Q: What does PBEsol give for potassium cadmium phosphide (KCdP) [P6_3/mmc]?
A: The average volume per atom is 27.1 Å³ per atom.

Q: What does CHGNet 0.3.0 (machine-learned potential) give for InGa4Sb5 [R3m] (-1.2% biaxial strain in the (0001) plane)?
A: The average volume per atom is 30.9 Å³ per atom.

Task: estimate the HSE06 result for CaMnSi2O6 [R-3] (-1% uniaxial strain along [11-20]).
Answer: average volume per atom 12.8 Å³ per atom
In experiments on unstrained CaMnSi2O6 (C2/c), the volume is 11.48 Å³/atom (diffraction).

Q: What does PBEsol+D3(BJ)-ATM give for MgHfIrIn [F-43m]?
A: The average volume per atom is 17.0 Å³ per atom.